Calculated properties

tetragonal CdGe$_{2}$CuO$_{4}$ (P4mm), at 1 GPa by rev-vdW-DF2 → V/N 14 Å^3/atom
trigonal PtWS$_{2}$Te$_{2}$ (P3m1) by rev-vdW-DF2 → V/N 22 Å^3/atom
VMn3O8 (Pmmm) by MACE-MPA-0 (machine-learned potential) → V/N 10 Å^3/atom
monoclinic In$_{2}$GaSbAs$_{2}$ (Cm) by DFT (PBEsol) → V/N 28 Å^3/atom
MgZn3S3Se (Pm) by PET-MAD-S 1.6 (machine-learned potential) → V/N 21 Å^3/atom
cubic Mn$_{3}$AsF$_{12}$ (Im$\bar{3}$m) by PBE+U → V/N 16 Å^3/atom
MgCu2-type ScAl$_{2}$, +3% biaxial strain in the (001) plane by DFT (PBEsol) → V/N 19 Å^3/atom
Li2PdO2 (Immm), -2.25% uniaxial strain along [010] by MACE-MPA-0 (machine-learned potential) → V/N 11 Å^3/atom [experiment: unstrained Li2PdO2 (Immm): volume 10.41 Å³/atom (diffraction)]
rhombohedral ordered Ge$_{0.9}$Si$_{0.1}$ (R3m), -2.4% biaxial strain in the (0001) plane by PET-OMAD-S (machine-learned potential) → V/N 22 Å^3/atom
α-cobalt(II) sulfate, -2.4% biaxial strain in the (100) plane by DFT (PBE) → V/N 11 Å^3/atom [experiment: unstrained CoSO4 (Pnma): volume 11.45 Å³/atom (diffraction)]
CsCl-type VMn by DFT-LDA → V/N 11 Å^3/atom [experiment: volume 12.19 Å³/atom (diffraction)]
rhombohedral Zr$_{2}$Nb$_{3}$N$_{5}$ (R$\bar{3}$m), at 20 GPa by DFT (PBE) → V/N 11 Å^3/atom
monoclinic NiAl$_{5}$ (C2/m), -4.5% uniaxial strain along [100] by EAM (force field) → V/N 15 Å^3/atom
TiHfSi2 (Pmmm) by DFT (PBE) → V/N 16 Å^3/atom
willemite-II silicon nitride (I$\bar{4}$3d), at 15 GPa by r2SCAN meta-GGA → V/N 9 Å^3/atom [experiment: Si3N4 (P63/m) at ambient pressure: volume 10.39 Å³/atom (150 K, diffraction)]
rhombohedral TiNbCGe (R3m) by DFT (PBE) → V/N 14 Å^3/atom
trigonal ordered MoS$_{1.75}$Se$_{0.25}$ (P3m1), -1% biaxial strain in the (0001) plane by PBE+D3(BJ) → V/N 17 Å^3/atom
rhombohedral silver indium oxide (R3m) by MACE-MPA-0 (machine-learned potential) → V/N 15 Å^3/atom [experiment: AgInO2 (R-3m): volume 14.63 Å³/atom (diffraction)]
monoclinic Co$_{6}$HfZr$_{2}$Si$_{6}$ (C2/m), +2% biaxial strain in the (100) plane by SevenNet-l3i5 (machine-learned potential) → V/N 14 Å^3/atom
Ti3C2 MXene (P63/mmc) by GFN1-xTB (tight binding) → V/N 12 Å^3/atom
Ga2PAs (P-4m2), -0.5% biaxial strain in the (100) plane by MACE-MPA-0 (machine-learned potential) → V/N 22 Å^3/atom
rhombohedral Li$_{2}$SnWSe$_{6}$ (R3) by DFT (PBEsol) → V/N 24 Å^3/atom
hexagonal HfSiC$_{2}$ (P6$_{3}$mc), -1.5% uniaxial strain along [11-20] by DFT (PBEsol) → V/N 13 Å^3/atom
zincblende Si$_{0.5}$Ge$_{0.5}$ by DFT (PBE) → V/N 22 Å^3/atom